* Hf₂N₂S in P3̄m1: HSE06 theoretical band gap 1.77 eV
* AcTeBr in P2₁/c: HSE06 theoretical band gap 2.89 eV
* La₃InO₆ in Cmc2₁: HSE06 theoretical band gap 4.28 eV
* Rb₄Zr₃Se₁₄ in C2/c: HSE06 theoretical band gap 2.25 eV
* Rb2WMo2O10 in P212121: HSE06 theoretical band gap 4.50 eV
* MoSeS in P6̄m2: HSE06+D3 theoretical band gap 1.07 eV [observed: MoSeS (P3m1): band gap = 1.96 eV (film, 1 layer, 13 K, scanning tunnelling spectroscopy)]
* SbOCl in Pnma: HSE06 theoretical band gap 3.22 eV
* BaCa₂Au₄Bi in Pmmm: r2SCAN theoretical band gap 0.00 eV
* Li₂PdPt in Pnma: r2SCAN+rVV10 theoretical band gap 0.00 eV
* LiF in Cmc2₁: HSE06 theoretical band gap 9.86 eV [observed: LiF (Fm-3m): band gap = 13.6 eV (direct, at zone centre)]
* Cs2MgSiO4 in Cmc21: DD-r2SCANH with spin-orbit coupling theoretical band gap 7.64 eV
* dolomite-type BaTi(BO₃)₂: HSE06 theoretical band gap 4.24 eV
* ZnAl2SiP4 in Pmc21: HSE06 with spin-orbit coupling theoretical band gap 2.30 eV
* Na₄Ba₅W₇O₂₈ in P4̄: r2SCAN theoretical band gap 4.62 eV
* TiGe2O6 in P-31m: r2SCAN+rVV10 theoretical band gap 2.56 eV
* Ga2S3 in C2/c: r2SCAN+rVV10 theoretical band gap 2.59 eV [observed: Ga2S3 (α): optical gap = 3.42 eV (77 K)]
* Rb₂AuBi in Cmcm: HSE06 theoretical band gap 1.49 eV
* LaYS₂ in R3̄m: r2SCAN theoretical band gap 0.00 eV
* RbTlI₃Br in I4mm: HSE06 theoretical band gap 2.41 eV
* SnCl₂F₂ in Cmce: HSE06 theoretical band gap 3.94 eV
* ScGeO₂N in R3m: HSE06 theoretical band gap 3.69 eV
* Ba2MoO5 in P4mm: HSE06 theoretical band gap 3.90 eV
* CsTa₂O₅(OH) in Cc: HSE06 theoretical band gap 5.27 eV
* Hf₃Se₂S₇ in P1̄: HSE06+D3 theoretical band gap 1.38 eV
* Th₃Cd₂C in P4₁32: PBEsol theoretical band gap 0.00 eV
* Rb₆Cd₈O₁₁ in C2/c: HSE06 theoretical band gap 1.73 eV
* LiMoAlSi in I4̄m2: r2SCAN theoretical band gap 0.00 eV
* Rh₃SBr₇ in P3m1: HSE06 theoretical band gap 2.14 eV
* AgAlSiSe4 in I-4: HSE06 theoretical band gap 3.10 eV
* naphthalene (C₁₀H₈): r2SCAN+rVV10 theoretical band gap 3.16 eV [observed: band gap = 5.0 eV (lower end of the quoted range of measured gaps)]
* marcasite-type RuTe₂: r2SCAN+rVV10 theoretical band gap 0.53 eV [observed: RuTe2 (phase not stated): band gap = 0.25 eV]
* B19 AuCd in Pmma: r2SCAN+rVV10 theoretical band gap 0.00 eV